Simulation summary

formula, space group, measured, method, remark, result
Cu6MoO8, R-3, -, r²SCAN+U, without scattering by spins, "r2SCAN+U phonon thermal conductivity in the a direction at room temperature from Boltzmann transport theory 31.49 W/mK; lattice thermal conductivity along the b axis at room temperature (BTE, r2SCAN+U) 31.49 W/mK; κph ∥ c (300 K, BTE, r2SCAN with Hubbard U) 44.77 W/mK; r2SCAN+U Boltzmann-transport lattice thermal conductivity κl along the highest-κ direction at room temperature 44.77 W/mK; average κL at room temperature without isotope scattering (r2SCAN+U, phonon BTE) 36.54 W/mK"
MgV2(AsO4)2F2, "P1, triclinic", -, r²SCAN+U, without scattering by spins, "r2SCAN+U phonon thermal conductivity in the a direction at room temperature from Boltzmann transport theory 2.25 W/mK; lattice thermal conductivity along the b axis at room temperature (BTE, r2SCAN+U) 1.90 W/mK; κph ∥ c (300 K, BTE, r2SCAN with Hubbard U) 2.12 W/mK; r2SCAN+U Boltzmann-transport lattice thermal conductivity κl along the highest-κ direction at room temperature 2.25 W/mK; average κL at room temperature without isotope scattering (r2SCAN+U, phonon BTE) 2.03 W/mK"
Ba4Mn3O10, "Cmce, orthorhombic", -, r²SCAN+U, without scattering by spins, "r2SCAN+U phonon thermal conductivity in the a direction at room temperature from Boltzmann transport theory 3.82 W/mK; lattice thermal conductivity along the b axis at room temperature (BTE, r2SCAN+U) 2.27 W/mK; κph ∥ c (300 K, BTE, r2SCAN with Hubbard U) 2.91 W/mK; r2SCAN+U Boltzmann-transport lattice thermal conductivity κl along the highest-κ direction at room temperature 3.82 W/mK; average κL at room temperature without isotope scattering (r2SCAN+U, phonon BTE) 3.01 W/mK"
BaFe(PO4)2, C2/m, -, r²SCAN+U, "without scattering by electrons or spins; metallic, and in good metals electrons carry most of the heat; the lattice part leaves out scattering by electrons, so may be too high", "r2SCAN+U phonon thermal conductivity in the a direction at room temperature from Boltzmann transport theory 1.54 W/mK; lattice thermal conductivity along the b axis at room temperature (BTE, r2SCAN+U) 2.28 W/mK; κph ∥ c (300 K, BTE, r2SCAN with Hubbard U) 1.42 W/mK; r2SCAN+U Boltzmann-transport lattice thermal conductivity κl along the highest-κ direction at room temperature 2.28 W/mK; average κL at room temperature without isotope scattering (r2SCAN+U, phonon BTE) 1.74 W/mK"
orthorhombic yttrium orthochromite, -, -, r²SCAN+U, without scattering by spins, "r2SCAN+U phonon thermal conductivity in the a direction at room temperature from Boltzmann transport theory 9.59 W/mK; lattice thermal conductivity along the b axis at room temperature (BTE, r2SCAN+U) 9.55 W/mK; κph ∥ c (300 K, BTE, r2SCAN with Hubbard U) 9.68 W/mK; r2SCAN+U Boltzmann-transport lattice thermal conductivity κl along the highest-κ direction at room temperature 9.68 W/mK; average κL at room temperature without isotope scattering (r2SCAN+U, phonon BTE) 9.64 W/mK"
GeV2O6, "P-1, triclinic", -, r²SCAN+U, without scattering by spins, "r2SCAN+U phonon thermal conductivity in the a direction at room temperature from Boltzmann transport theory 22.29 W/mK; lattice thermal conductivity along the b axis at room temperature (BTE, r2SCAN+U) 9.05 W/mK; κph ∥ c (300 K, BTE, r2SCAN with Hubbard U) 10.79 W/mK; r2SCAN+U Boltzmann-transport lattice thermal conductivity κl along the highest-κ direction at room temperature 22.79 W/mK; average κL at room temperature without isotope scattering (r2SCAN+U, phonon BTE) 14.02 W/mK"
BaFe(PO4)F2, "P2_1/c, monoclinic", -, r²SCAN+U, without scattering by spins, "r2SCAN+U phonon thermal conductivity in the a direction at room temperature from Boltzmann transport theory 2.31 W/mK; lattice thermal conductivity along the b axis at room temperature (BTE, r2SCAN+U) 1.39 W/mK; κph ∥ c (300 K, BTE, r2SCAN with Hubbard U) 2.33 W/mK; r2SCAN+U Boltzmann-transport lattice thermal conductivity κl along the highest-κ direction at room temperature 2.52 W/mK; average κL at room temperature without isotope scattering (r2SCAN+U, phonon BTE) 1.90 W/mK"
SrCu(SO3)2, "C2/c, monoclinic", -, r²SCAN+U, without scattering by spins, "r2SCAN+U phonon thermal conductivity in the a direction at room temperature from Boltzmann transport theory 2.05 W/mK; lattice thermal conductivity along the b axis at room temperature (BTE, r2SCAN+U) 2.98 W/mK; κph ∥ c (300 K, BTE, r2SCAN with Hubbard U) 2.76 W/mK; r2SCAN+U Boltzmann-transport lattice thermal conductivity κl along the highest-κ direction at room temperature 3.24 W/mK; average κL at room temperature without isotope scattering (r2SCAN+U, phonon BTE) 2.57 W/mK"
Al2MoO6, "P4_2/mnm, tetragonal", -, r²SCAN+U, -, "r2SCAN+U phonon thermal conductivity in the a direction at room temperature from Boltzmann transport theory 13.43 W/mK; lattice thermal conductivity along the b axis at room temperature (BTE, r2SCAN+U) 13.43 W/mK; κph ∥ c (300 K, BTE, r2SCAN with Hubbard U) 11.45 W/mK; r2SCAN+U Boltzmann-transport lattice thermal conductivity κl along the highest-κ direction at room temperature 13.43 W/mK; MFP above which phonons contribute half of κL at room temperature from the Boltzmann transport equation with r²SCAN+U 36.5 nm; average κL at room temperature without isotope scattering (r2SCAN+U, phonon BTE) 13.05 W/mK"
CaVSi2O6, "C2/c, monoclinic", -, r²SCAN+U+rVV10, without scattering by spins, "r2SCAN+U phonon thermal conductivity in the a direction at room temperature from Boltzmann transport theory 8.08 W/mK; lattice thermal conductivity along the b axis at room temperature (BTE, r2SCAN+U) 6.96 W/mK; κph ∥ c (300 K, BTE, r2SCAN with Hubbard U) 11.47 W/mK; average κL at room temperature without isotope scattering (r2SCAN+U, phonon BTE) 8.93 W/mK; r2SCAN+U Boltzmann-transport lattice thermal conductivity κl along the highest-κ direction at room temperature 11.61 W/mK"
cobalt(II) antimonate, "P-31m, trigonal", -, r²SCAN+U, without scattering by spins, "r2SCAN+U phonon thermal conductivity in the a direction at room temperature from Boltzmann transport theory 13.56 W/mK; lattice thermal conductivity along the b axis at room temperature (BTE, r2SCAN+U) 13.56 W/mK; κph ∥ c (300 K, BTE, r2SCAN with Hubbard U) 9.30 W/mK; r2SCAN+U Boltzmann-transport lattice thermal conductivity κl along the highest-κ direction at room temperature 13.56 W/mK; average κL at room temperature without isotope scattering (r2SCAN+U, phonon BTE) 12.20 W/mK"
InMoO4, "Cmmm, orthorhombic", -, r²SCAN+U, without scattering by spins, "r2SCAN+U phonon thermal conductivity in the a direction at room temperature from Boltzmann transport theory 13.84 W/mK; lattice thermal conductivity along the b axis at room temperature (BTE, r2SCAN+U) 9.74 W/mK; κph ∥ c (300 K, BTE, r2SCAN with Hubbard U) 26.39 W/mK; r2SCAN+U Boltzmann-transport lattice thermal conductivity κl along the highest-κ direction at room temperature 26.39 W/mK; average κL at room temperature without isotope scattering (r2SCAN+U, phonon BTE) 16.82 W/mK"
alpha-gallia, -, "Ga2O3 (β, C2/m): thermal conductivity = 0.2 W/(cm K), or 20 W/(m K)", r²SCAN+U, -, "r2SCAN+U phonon thermal conductivity in the a direction at room temperature from Boltzmann transport theory 14.33 W/mK; lattice thermal conductivity along the b axis at room temperature (BTE, r2SCAN+U) 14.33 W/mK; κph ∥ c (300 K, BTE, r2SCAN with Hubbard U) 16.99 W/mK; r2SCAN+U Boltzmann-transport lattice thermal conductivity κl along the highest-κ direction at room temperature 16.99 W/mK; MFP above which phonons contribute half of κL at room temperature from the Boltzmann transport equation with r²SCAN+U 63.0 nm; average κL at room temperature without isotope scattering (r2SCAN+U, phonon BTE) 15.34 W/mK"
chromium antimonate, "I4_1md, tetragonal", -, r²SCAN+U, without scattering by spins, "r2SCAN+U phonon thermal conductivity in the a direction at room temperature from Boltzmann transport theory 36.57 W/mK; lattice thermal conductivity along the b axis at room temperature (BTE, r2SCAN+U) 36.57 W/mK; κph ∥ c (300 K, BTE, r2SCAN with Hubbard U) 46.21 W/mK; r2SCAN+U Boltzmann-transport lattice thermal conductivity κl along the highest-κ direction at room temperature 46.21 W/mK; average κL at room temperature without isotope scattering (r2SCAN+U, phonon BTE) 40.25 W/mK"
Cu2Mg3(AsO4)4, "P1, triclinic", -, r²SCAN+U, -, "r2SCAN+U phonon thermal conductivity in the a direction at room temperature from Boltzmann transport theory 3.06 W/mK; lattice thermal conductivity along the b axis at room temperature (BTE, r2SCAN+U) 2.48 W/mK; κph ∥ c (300 K, BTE, r2SCAN with Hubbard U) 3.51 W/mK; r2SCAN+U Boltzmann-transport lattice thermal conductivity κl along the highest-κ direction at room temperature 3.99 W/mK; MFP above which phonons contribute half of κL at room temperature from the Boltzmann transport equation with r²SCAN+U 36.9 nm; average κL at room temperature without isotope scattering (r2SCAN+U, phonon BTE) 3.00 W/mK"
Fe2O(PO4), C2/c, -, r²SCAN+U, without scattering by spins, "r2SCAN+U phonon thermal conductivity in the a direction at room temperature from Boltzmann transport theory 4.88 W/mK; lattice thermal conductivity along the b axis at room temperature (BTE, r2SCAN+U) 4.57 W/mK; κph ∥ c (300 K, BTE, r2SCAN with Hubbard U) 3.92 W/mK; r2SCAN+U Boltzmann-transport lattice thermal conductivity κl along the highest-κ direction at room temperature 4.90 W/mK; average κL at room temperature without isotope scattering (r2SCAN+U, phonon BTE) 4.29 W/mK"
MnTaO4, P-1, -, r²SCAN+U, without scattering by spins, "r2SCAN+U phonon thermal conductivity in the a direction at room temperature from Boltzmann transport theory 8.38 W/mK; lattice thermal conductivity along the b axis at room temperature (BTE, r2SCAN+U) 10.13 W/mK; κph ∥ c (300 K, BTE, r2SCAN with Hubbard U) 6.64 W/mK; r2SCAN+U Boltzmann-transport lattice thermal conductivity κl along the highest-κ direction at room temperature 11.05 W/mK; average κL at room temperature without isotope scattering (r2SCAN+U, phonon BTE) 8.52 W/mK"
usovite-type Ba2CaCuV2F14, -, -, r²SCAN+U, without scattering by spins, "r2SCAN+U phonon thermal conductivity in the a direction at room temperature from Boltzmann transport theory 1.04 W/mK; lattice thermal conductivity along the b axis at room temperature (BTE, r2SCAN+U) 1.31 W/mK; κph ∥ c (300 K, BTE, r2SCAN with Hubbard U) 1.19 W/mK; r2SCAN+U Boltzmann-transport lattice thermal conductivity κl along the highest-κ direction at room temperature 1.31 W/mK; average κL at room temperature without isotope scattering (r2SCAN+U, phonon BTE) 1.18 W/mK"
NbV3O8, "Cm, monoclinic", -, r²SCAN+U, without scattering by spins, "r2SCAN+U phonon thermal conductivity in the a direction at room temperature from Boltzmann transport theory 5.28 W/mK; lattice thermal conductivity along the b axis at room temperature (BTE, r2SCAN+U) 8.60 W/mK; κph ∥ c (300 K, BTE, r2SCAN with Hubbard U) 5.51 W/mK; r2SCAN+U Boltzmann-transport lattice thermal conductivity κl along the highest-κ direction at room temperature 8.60 W/mK; average κL at room temperature without isotope scattering (r2SCAN+U, phonon BTE) 6.50 W/mK"
8H-Ba2CrTaO6, -, -, r²SCAN+U, without scattering by spins, "r2SCAN+U phonon thermal conductivity in the a direction at room temperature from Boltzmann transport theory 5.94 W/mK; lattice thermal conductivity along the b axis at room temperature (BTE, r2SCAN+U) 5.94 W/mK; κph ∥ c (300 K, BTE, r2SCAN with Hubbard U) 5.49 W/mK; r2SCAN+U Boltzmann-transport lattice thermal conductivity κl along the highest-κ direction at room temperature 5.94 W/mK; average κL at room temperature without isotope scattering (r2SCAN+U, phonon BTE) 5.86 W/mK"
Li4Ni3Mn(PO4)4, "Pm, monoclinic", -, r²SCAN+U, without scattering by spins, "r2SCAN+U phonon thermal conductivity in the a direction at room temperature from Boltzmann transport theory 3.84 W/mK; lattice thermal conductivity along the b axis at room temperature (BTE, r2SCAN+U) 4.17 W/mK; κph ∥ c (300 K, BTE, r2SCAN with Hubbard U) 3.25 W/mK; r2SCAN+U Boltzmann-transport lattice thermal conductivity κl along the highest-κ direction at room temperature 4.17 W/mK; average κL at room temperature without isotope scattering (r2SCAN+U, phonon BTE) 3.77 W/mK"
ScCrSbO6, "Cc, monoclinic", -, r²SCAN+U, without scattering by spins, "r2SCAN+U phonon thermal conductivity in the a direction at room temperature from Boltzmann transport theory 7.24 W/mK; lattice thermal conductivity along the b axis at room temperature (BTE, r2SCAN+U) 6.81 W/mK; κph ∥ c (300 K, BTE, r2SCAN with Hubbard U) 5.57 W/mK; r2SCAN+U Boltzmann-transport lattice thermal conductivity κl along the highest-κ direction at room temperature 7.32 W/mK; average κL at room temperature without isotope scattering (r2SCAN+U, phonon BTE) 6.56 W/mK"
alpha-chromic oxide, -, thermal conductivity = 16 W/(m K) (300 K), r²SCAN+U, without scattering by spins, "r2SCAN+U phonon thermal conductivity in the a direction at room temperature from Boltzmann transport theory 53.78 W/mK; lattice thermal conductivity along the b axis at room temperature (BTE, r2SCAN+U) 53.78 W/mK; κph ∥ c (300 K, BTE, r2SCAN with Hubbard U) 67.02 W/mK; r2SCAN+U Boltzmann-transport lattice thermal conductivity κl along the highest-κ direction at room temperature 67.02 W/mK; average κL at room temperature without isotope scattering (r2SCAN+U, phonon BTE) 59.09 W/mK"
MnAs2O6, "P-31m, trigonal", -, r²SCAN+U, without scattering by spins, "r2SCAN+U phonon thermal conductivity in the a direction at room temperature from Boltzmann transport theory 18.25 W/mK; lattice thermal conductivity along the b axis at room temperature (BTE, r2SCAN+U) 18.25 W/mK; κph ∥ c (300 K, BTE, r2SCAN with Hubbard U) 6.62 W/mK; r2SCAN+U Boltzmann-transport lattice thermal conductivity κl along the highest-κ direction at room temperature 18.25 W/mK; average κL at room temperature without isotope scattering (r2SCAN+U, phonon BTE) 14.39 W/mK"
Sr3Ga2P4, C2/c, -, r²SCAN+U, -, "r2SCAN+U phonon thermal conductivity in the a direction at room temperature from Boltzmann transport theory 2.38 W/mK; lattice thermal conductivity along the b axis at room temperature (BTE, r2SCAN+U) 2.46 W/mK; κph ∥ c (300 K, BTE, r2SCAN with Hubbard U) 2.15 W/mK; r2SCAN+U Boltzmann-transport lattice thermal conductivity κl along the highest-κ direction at room temperature 2.55 W/mK; MFP above which phonons contribute half of κL at room temperature from the Boltzmann transport equation with r²SCAN+U 47.5 nm; average κL at room temperature without isotope scattering (r2SCAN+U, phonon BTE) 2.34 W/mK"
NiMn2Ti3(PO4)6, "R3, rhombohedral", -, r²SCAN+U, without scattering by spins, "r2SCAN+U phonon thermal conductivity in the a direction at room temperature from Boltzmann transport theory 2.43 W/mK; lattice thermal conductivity along the b axis at room temperature (BTE, r2SCAN+U) 2.43 W/mK; κph ∥ c (300 K, BTE, r2SCAN with Hubbard U) 2.12 W/mK; r2SCAN+U Boltzmann-transport lattice thermal conductivity κl along the highest-κ direction at room temperature 2.43 W/mK; average κL at room temperature without isotope scattering (r2SCAN+U, phonon BTE) 2.33 W/mK"
SnVO4, Cmmm, -, r²SCAN+U, without scattering by spins, "r2SCAN+U phonon thermal conductivity in the a direction at room temperature from Boltzmann transport theory 22.47 W/mK; lattice thermal conductivity along the b axis at room temperature (BTE, r2SCAN+U) 16.48 W/mK; κph ∥ c (300 K, BTE, r2SCAN with Hubbard U) 28.31 W/mK; r2SCAN+U Boltzmann-transport lattice thermal conductivity κl along the highest-κ direction at room temperature 28.31 W/mK; average κL at room temperature without isotope scattering (r2SCAN+U, phonon BTE) 22.83 W/mK"
MgCrV(PO4)2(OH)2, "P-1, triclinic", -, r²SCAN+U, without scattering by spins, "r2SCAN+U phonon thermal conductivity in the a direction at room temperature from Boltzmann transport theory 11.93 W/mK; lattice thermal conductivity along the b axis at room temperature (BTE, r2SCAN+U) 13.30 W/mK; κph ∥ c (300 K, BTE, r2SCAN with Hubbard U) 10.02 W/mK; r2SCAN+U Boltzmann-transport lattice thermal conductivity κl along the highest-κ direction at room temperature 13.37 W/mK; average κL at room temperature without isotope scattering (r2SCAN+U, phonon BTE) 11.27 W/mK"
ilmenite-type manganese metastannate, -, -, r²SCAN+U, without scattering by spins, "r2SCAN+U phonon thermal conductivity in the a direction at room temperature from Boltzmann transport theory 9.35 W/mK; lattice thermal conductivity along the b axis at room temperature (BTE, r2SCAN+U) 9.35 W/mK; κph ∥ c (300 K, BTE, r2SCAN with Hubbard U) 6.98 W/mK; r2SCAN+U Boltzmann-transport lattice thermal conductivity κl along the highest-κ direction at room temperature 9.35 W/mK; average κL at room temperature without isotope scattering (r2SCAN+U, phonon BTE) 8.63 W/mK"
Mn2CrSbO6, "P2_1/c, monoclinic", -, r²SCAN+U, without scattering by spins, "r2SCAN+U phonon thermal conductivity in the a direction at room temperature from Boltzmann transport theory 4.32 W/mK; lattice thermal conductivity along the b axis at room temperature (BTE, r2SCAN+U) 4.12 W/mK; κph ∥ c (300 K, BTE, r2SCAN with Hubbard U) 4.64 W/mK; r2SCAN+U Boltzmann-transport lattice thermal conductivity κl along the highest-κ direction at room temperature 4.98 W/mK; average κL at room temperature without isotope scattering (r2SCAN+U, phonon BTE) 4.47 W/mK"
Cr2O(PO4), C2/c, -, r²SCAN+U, without scattering by spins, "r2SCAN+U phonon thermal conductivity in the a direction at room temperature from Boltzmann transport theory 9.54 W/mK; lattice thermal conductivity along the b axis at room temperature (BTE, r2SCAN+U) 5.13 W/mK; κph ∥ c (300 K, BTE, r2SCAN with Hubbard U) 6.44 W/mK; r2SCAN+U Boltzmann-transport lattice thermal conductivity κl along the highest-κ direction at room temperature 9.56 W/mK; average κL at room temperature without isotope scattering (r2SCAN+U, phonon BTE) 6.81 W/mK"
RbCrV2O7, "P2/c, monoclinic", -, r²SCAN+U, without scattering by spins, "r2SCAN+U phonon thermal conductivity in the a direction at room temperature from Boltzmann transport theory 1.51 W/mK; lattice thermal conductivity along the b axis at room temperature (BTE, r2SCAN+U) 4.68 W/mK; κph ∥ c (300 K, BTE, r2SCAN with Hubbard U) 5.61 W/mK; r2SCAN+U Boltzmann-transport lattice thermal conductivity κl along the highest-κ direction at room temperature 5.62 W/mK; average κL at room temperature without isotope scattering (r2SCAN+U, phonon BTE) 3.92 W/mK"